Computed values

Q: What does r²SCAN give for TiMnSi<sub>2</sub> (Pbam, No. 55)?
A: The largest sphere-integrated spin magnetisation is 1.83 μB and the altermagnetic stabilisation energy, min E<sub>other</sub> − min E<sub>AM</sub> is -19 meV per magnetic atom.

Q: What does r2SCAN+rVV10 give for CrSb<sub>2</sub>S<sub>6</sub> (C2/m, No. 12)?
A: The largest sphere-integrated spin magnetisation is 2.64 μB.

In experiments on Gd (P63/mmc), the ordered moment is 6.44 μB (single crystal, for Gd, local 4f moment by spin density integration, below saturation at unstated measurement temperature, excludes conduction electron polarization, polarized neutron diffraction).
Task: estimate the r²SCAN result for Gd (R-3m).
Answer: largest sphere-integrated spin magnetisation 7.71 μB

Task: estimate the r²SCAN result for Sc3Mg2Ni2 (Cmmm).
Answer: largest sphere-integrated spin magnetisation 0.29 μB

Experiment gives FeO (Fm-3m) an ordered moment of 4.03 μB (for Fe, for the composition Fe₀.₉₉O, at 8 K, by neutron diffraction, on a powder).
Task: estimate the r2SCAN+U result for FeO (C2/m, No. 12).
Answer: largest sphere-integrated spin magnetisation 3.37 μB

Q: What does r²SCAN give for Nb<sub>3</sub>Mn<sub>8</sub>Ir (P3m1, No. 156)?
A: The largest sphere-integrated spin magnetisation is 3.08 μB.

Q: What does r2SCAN+U+rVV10 give for Tl<sub>2</sub>CoCl<sub>4</sub> (P2<sub>1</sub>/m, No. 11)?
A: The largest sphere-integrated spin magnetisation is 2.56 μB.

Q: What does r²SCAN give for AgPuS2 (P21/m)?
A: The largest sphere-integrated spin magnetisation is 4.72 μB.

Task: estimate the r2SCAN+rVV10 result for Cs<sub>2</sub>PbPdCl<sub>6</sub> (Fm-3m, No. 225).
Answer: largest sphere-integrated spin magnetisation 1.09 μB

Task: estimate the r2SCAN+rVV10 result for BaZnMnSe<sub>3</sub> (Cmcm, No. 63).
Answer: largest sphere-integrated spin magnetisation 4.46 μB and altermagnetic stabilisation energy, min E<sub>other</sub> − min E<sub>AM</sub> -0.5 meV per magnetic atom

Task: estimate the r2SCAN+U+rVV10 result for CoSb<sub>2</sub>F<sub>12</sub> (P-1, No. 2).
Answer: largest sphere-integrated spin magnetisation 2.66 μB

Task: estimate the r²SCAN result for LaMnGe<sub>2</sub> (P2<sub>1</sub>/m, No. 11).
Answer: largest sphere-integrated spin magnetisation 3.49 μB